Simulation summary

compound & space group & system & functional & volume [Å³ per atom] & experiment \\
\hline
TaNbC & P$\bar{3}$m1 & - & DFT-r2SCAN & 14.0 & - \\
Ge4Si & C2/m & -1.6% biaxial strain in the (100) plane & GFN1-xTB (tight binding) & 23.4 & - \\
Co$_3$Sn$_2$O$_8$ & P2$_1$/c & - & PBE+U & 12.5 & - \\
lonsdaleite (C) & P63/mmc & - & LCBOP (force field) & 5.7 & volume 5.56 Å³/atom (diffraction) \\
ordered Ge$_{1.5}$Si$_{1.5}$N$_4$ & Cc & biaxial ε$_∥$ = -1.2%, (001) plane & PET-OMAD-S (machine-learned potential) & 11.2 & - \\
BaSrCuO$_3$ & Imm2 & biaxial ε$_∥$ = +2%, (001) plane & SevenNet-0+D3(BJ) (machine-learned potential) & 16.3 & - \\
wurtzite CdSe & - & - & DFT-PBE & 29.9 & volume 28.05 Å³/atom (diffraction) \\
ordered In$_{0.5}$Ga$_{0.5}$As$_{0.75}$P$_{0.25}$ & P3m1 & - & GFN1-xTB (tight binding) & 24.8 & - \\